{"compound": "2H-PbI2", "space_group": "P-3m1", "method": "DFT (LDA)", "remark": "without LO-TO splitting", "ω_max(Γ) [cm⁻¹]": 116, "experiment": "PbI2 (P-3m1): highest zone-centre phonon 93.97 cm⁻¹ (film, Raman spectroscopy)"}
{"compound": "Mo2Si", "space_group": "P-62m", "method": "DFT (r2SCAN)", "ρ_calc [g/cm3]": 8.352, "mean nearest-neighbor separation [Å]": 2.532, "cell length a [Å]": 6.894, "unit-cell parameter c [Å]": 3.188, "average distance from the Mo site to the atoms in its nearest-neighbour shell [Å]": 2.758}
{"compound": "V2TiMoS8", "space_group": "Pmm2", "method": "rVV10", "bulk modulus B [GPa]": 53}
{"compound": "AgBC4N4", "space_group": "P-43m", "system": "at 1.5 GPa", "method": "B1WC", "theoretical minimum direct energy gap [eV]": 5.868}
{"compound": "Mn2Fe2PdPt5Ni6", "space_group": "Fmm2", "method": "PET-OMat-S (machine-learned potential)", "volume [Å³ per atom]": 13.2}
{"compound": "Pt7Ni5", "space_group": "Pmm2", "system": "+2% biaxial strain in (010), no Poisson relaxation", "method": "hybrid DFT (HSE06)", "mean density of states in a window of roughly ±0.4 eV centred on E_F [states/eV per atom]": 0.364, "spin polarization around the Fermi energy [%]": -12.18, "highest spin moment of any atom [μ_B]": 1.363}
{"compound": "Mn4SnC2As", "space_group": "P-6m2", "system": "same cell size and shape as Mn4GeC2As", "method": "DFT (PBEsol)", "magnetic moment per atom [μB/atom]": 0.78}
{"compound": "MgHg3SeTe3", "space_group": "R3m", "method": "DFT (PBEsol)", "volume [Å³ per atom]": 32.5}